## tetragonal CsBrF (space group I4/mmm, no. 139), -1.5% (001) biaxial strain
PBE results
calculated band gap: 2.33 eV

## cubic perovskite rubidium germanium tribromide
PBE results
calculated band gap: 0.65 eV
lab value: RbGeBr3 (perovskite): band gap 2.74 eV

## MgCdZn2S4 (space group Pm), +3% biaxial strain in the (001) plane
HSE06@PBE results
calculated band gap: 2.68 eV

## 3C-SiC (space group F-43m), -1% uniaxial strain along [001]
vdW-DF-cx results
calculated band gap: 1.20 eV
lab value: unstrained SiC (3C, F-43m): band gap 2.2 eV (bulk)

## trigonal TiSn₂S₆ (space group P3̄m1, no. 164), +1.6% (0001) biaxial strain, out-of-plane dimension fixed
PBE+D3(BJ) results
calculated band gap: 0.42 eV

## monoclinic Pd₃IrPt₂Ge₃ (space group Pm, no. 6), +1.5% (010) biaxial strain
r2SCAN+rVV10 results
calculated band gap: 0.00 eV

## orthorhombic yttrium monoaluminate
PBEsol results
calculated band gap: 5.64 eV

## monoclinic ordered WSe₀.₂₅S₁.₇₅ (space group Cm, no. 8)
HSE06@PBE results
calculated band gap: 1.32 eV

## monoclinic GaAl₂AsSb₂ (space group Pm, no. 6), +2.25% [010]/[100] shear strain
HSE06@PBE results
calculated band gap: 1.01 eV

## tetragonal selenium(II) iodide (space group P4₂/mnm, no. 136)
TASK results
calculated band gap: 1.28 eV

## rhombohedral ordered Ge₀.₆Si₀.₄ (space group R3m, no. 160), -1.6% (0001) biaxial strain
PBE results
calculated band gap: 0.33 eV
lab value: Ge0.6Si0.4 (alloy, amorphous): optical gap 1.41 eV (film, hydrogenated alloy)

## trigonal Y₃Al₂BN₆ (space group P3m1, no. 156)
HSE06@PBE results
calculated band gap: 2.85 eV

## monoclinic Si₄GeC₃ (space group Cm, no. 8), +0.75% axial strain in the [010] direction
revPBE results
calculated band gap: 0.00 eV

## cubic gallium(III) phosphide
PBE0@PBE results
calculated band gap: 2.92 eV
lab value: band gap 2.26 eV (300 K)

## monoclinic In₃Ga₃S₂Se₄ (space group Cm, no. 8)
rev-vdW-DF2 results
calculated band gap: 0.51 eV

## cadmium germanium diphosphide chalcopyrite
PBE+U results
calculated band gap: 0.60 eV
lab value: band gap 1.8 eV